DFT results

hybrid DFT (HSE06) gives Bi2Te2S (R-3m) a computed Eg of 0.49 eV. Experiment gives Bi2Te2S (R-3m) a band gap of 0.22 eV (polycrystal, from the Seebeck coefficient against temperature). DFT-PBEsol predicts that ScCu2PS2 (I4/mmm) (-3% uniaxial strain along [100], other dimensions held) (remark: doubtful) has a uniaxial stress σ (positive in tension) of -4.503 GPa. DFT-PBE gives B2 NiMn (Pm-3m) (at 20 GPa) a cell volume per atom of 11.2 A^3/atom. In experiments on NiMn (Pm-3m) at ambient pressure, the volume is 13.23 Å³/atom (diffraction). DFT-PBEsol predicts that BaTe2 (I4/mcm) (-1% biaxial strain in the (001) plane) (remark: without LO-TO splitting) has a highest optical phonon frequency at Γ of 174 cm-1. DFT-PBE gives half-Heusler LuNiBi (F-43m) (-1% biaxial strain in the (001) plane) (remark: without LO-TO splitting) a highest optical phonon frequency at Γ of 175 cm-1. hybrid DFT (HSE06) predicts that a 2D slab of ordered W0.5Mo0.5Te2 (-1.6% biaxial strain in its plane) has an electron affinity χ of 3.41 eV. DFT-PBE gives In7GaP4As4 (Pmm2) (+0.8% biaxial strain in the (001) plane) a strain energy of 0.778 meV per atom and a half-trace of the in-plane stress tensor (compression negative) of 0.560 GPa. DFT-PBEsol predicts that ordered Ga0.5Al0.5P (P-4m2) has a cell volume per atom of 20.3 A^3/atom. DFT (r2SCAN) gives bcc Ag a cell volume per atom of 17.4 A^3/atom. When Ag (Fm-3m) is measured, the volume is 17.05 Å³/atom (293 K, diffraction). WC predicts that WO3 (Pm-3m) has a lowest q = 0 optical phonon frequency ν_opt (minus sign if imaginary) of -273.3 cm-1. hybrid DFT (HSE06) predicts that ZrVN2 (P4/mmm) has a highest spin moment of any atom of 1.641 μB. DFT-PBE predicts that ordered NbAs0.5P0.5 (Imm2) (+2% biaxial strain in the (001) plane) (remark: without LO-TO splitting) has a highest optical phonon frequency at Γ of 356 cm-1.